Computed values

| Crystal | Space group | Case | Theory | Result | expt. |
|---|---|---|---|---|---|
| C5H5N5O2 | P-1 | - | r²SCAN+rVV10 | electron effective mass at 4° from the b axis 5.6 mₑ; electron effective mass at 23° from the a axis 14 mₑ; electron effective mass at 5° from the normal to the ab plane 32 mₑ | - |
| RbMnScTe3 (rubidium manganese scandium telluride) | Cmcm | - | r²SCAN+rVV10 | Mn-site μ_spin magnitude (incl. SOC) 4.18 μ_B | - |
| KYAs2O7 | C2 | - | DFT-r2SCAN | formation energy per atom -2.15 eV/atom | - |
| TiNiAs (titanium nickel arsenide) | Pnma | - | DFT-r2SCAN | elastic constant C44 91.1 GPa; elastic constant C55 56.6 GPa; elastic constant C66 73.6 GPa | - |
| C11H10F2O2 | P-1 | - | r²SCAN+rVV10 | elastic constant C44 4.2 GPa; elastic constant C55 10.1 GPa; elastic constant C66 6.7 GPa; elastic constant C14 -2.2 GPa; elastic constant C15 3.4 GPa; elastic constant C16 -3.2 GPa | - |
| La3YCo | C2/m | - | DFT-r2SCAN | volume 31.9 Å^3/atom | - |
| Ba7Mg | Fm-3m | - | DFT-r2SCAN | Vzz(Mg) 0.38 ×10²¹ V/m²; Mg-site field-gradient asymmetry parameter 0.00; Mg quadrupolar coupling constant CQ (absolute value) 1.83 MHz; position of the highest-frequency peak in the magnesium NQR spectrum 0.548 MHz | - |
| RhZrTe2 | P21/c | - | r²SCAN+rVV10 | Rh 4d orbital occupancy per atom 8.3; barycentre of the filled part of the Rh 4d band referenced to the Fermi energy -2.68 eV; Zr 4d orbital occupancy per atom 3.0; barycentre of the filled part of the Zr 4d band referenced to the Fermi energy -2.50 eV; Te 5s orbital occupancy per atom 1.8; barycentre of the filled part of the Te 5s band referenced to the Fermi energy -11.44 eV | - |
| intermetallic TmZn2 | Imma | - | DFT-r2SCAN | volume 18.8 Å^3/atom | volume = 19.50 Å³/atom (diffraction) |
| V8Ga2P (vanadium gallium phosphide) | C2/m | - | DFT-r2SCAN | average atomic basin volume of vanadium from Bader analysis 12.0 Å3; average atomic basin volume of gallium from Bader analysis 16.2 Å3; average atomic basin volume of phosphorus from Bader analysis 17.4 Å3 | - |
| C8H10 | P21/c | - | r²SCAN+rVV10 | B0 10 GPa | - |
| ScZrCo2 | P4/mmm | - | DFT-r2SCAN | R at λ = 450 nm 51 %; R at λ = 550 nm 48 %; R at λ = 633 nm 45 %; R at λ = 650 nm 45 % | - |
| intermetallic Ba5Al6 | P-6m2 | - | DFT-r2SCAN | relative change in magnetic moment per unit volumetric strain, (dM/M)/(dV/V) 1.23; bulk modulus B 28.8 GPa | - |
| Ni2PdSb6 (nickel palladium antimonide) | P-31m | 121Sb nuclear gamma resonance (NGR) spectrum | DFT-r2SCAN | isomer shift (IS) at the Sb site relative to InSb -1.08 mm/s; signed quadrupole coupling constant (QCC) of Sb -5.54 mm/s; Vzz(Sb) 12.6 ×10²¹ V/m²; Sb-site field-gradient asymmetry parameter 0.58 | - |
| AgCu2SnSe4 | I-42m | - | DFT-r2SCAN | elastic constant C11 74.8 GPa; elastic constant C12 55.4 GPa; elastic constant C13 55.0 GPa; elastic constant C33 76.8 GPa; elastic constant C44 22.8 GPa; elastic constant C66 26.9 GPa | - |
| intermetallic Y2TaPt9 | P4/mmm | - | DFT-r2SCAN | imaginary dielectric function ε2 (interband only) at 0.5 eV 10; imaginary dielectric function ε2 (interband only) at 0.75 eV 9.8; imaginary dielectric function ε2 (interband only) at 1 eV 17; imaginary dielectric function ε2 (interband only) at 1.25 eV 27; imaginary dielectric function ε2 (interband only) at 1.5 eV 25; imaginary dielectric function ε2 (interband only) at 2 eV 32 | - |